Calculated properties

NaBe4P3 (space group P-3m1) / r2SCAN+rVV10 / theoretical energy band gap: 1.27 eV
B₂O₃ (space group #43) / r2SCAN / volume: 10.7 Å³ per atom; vs experimental value: B2O3 (P3121): volume 9.05 Å³/atom (diffraction)
LiHgB₃O₆ (space group #2) / HSE06 / theoretical energy band gap: 4.62 eV
LiYZnN₂ (space group #156), temperature: 300 / Boltzmann equation in PET-MAD, on a structure that the potential relaxed and DFT didn't / MLIP-BTE ⟨κ_lat⟩ at room temperature: 11.32 W/mK / lattice contribution to the thermal conductivity at room temperature, maximum over all directions (Boltzmann transport, machine-learnt potential): 11.49 W/mK / lowest principal lattice thermal conductivity (LTC) at room temperature from a phonon BTE calculation with a machine learning potential (MLP): 10.97 W/mK / max-to-min anisotropy ratio of the phonon thermal conductivity at room temperature from BTE calculations with a machine-learned force field: 1.05 / direction-averaged LTC in the isotopically pure limit at room temperature (MLP-based phonon BTE): 11.74 W/mK / mode-averaged relative phonon linewidth ⟨Γ/ω⟩ (MLFF + BTE, 300 K): 1.9 %
Sc2ZrO5 (space group P-1) / r2SCAN (remark: without LO-TO splitting) / top zone-centre optical mode: 708 cm⁻¹
Y₂C₂H₃ (space group #12) / r2SCAN / ρ: 4.46 g/cm³ / signed distance to the hull of all other phases (positive above): 91 meV per atom / cohesive energy of the solid: 4.86 eV/atom / density of states at the Fermi level: 0.21 per eV per atom
SnP₂S₆ (space group #5) / r2SCAN+rVV10 / ΔH_f: -0.37 eV/atom
ZrBi (space group #221) / r2SCAN+rVV10 / net magnetic moment μ: 0.00 Bohr magnetons per atom
HCl (space group #188) / r2SCAN+D4 / ρ: 1.52 g/cm³ / signed distance to the hull of all other phases (positive above): 20 meV per atom; vs experimental value: HCl (solid): density 1.503 g/cm³ (78 K)
K₂Mg₈Cd₉ (space group #166) / r2SCAN / solar absorption efficiency of a flat surface: 20 % / plasmonic quality factor −ε_1/ε_2 at 350 nm: 2.11 / spectral reflectance at 350 nm: 76 % / visible light transmission (VLT) at 10 nm film thickness: 26 % / reflectance difference between polarizations at 350 nm: 3 points / median-to-maximum ratio of the plasma frequencies along the three principal axes: 0.99
LiN3 (space group C2/m) / r2SCAN / ρ: 1.90 g/cm³ / signed distance to the hull of all other phases (positive above): -2 meV per atom / cohesive energy of the solid: 4.15 eV/atom; vs experimental value: density 1.83 g/cm³ (298 K)
ScTiN₂ (space group #166) / PBEsol / net magnetic moment μ: 0.00 Bohr magnetons per atom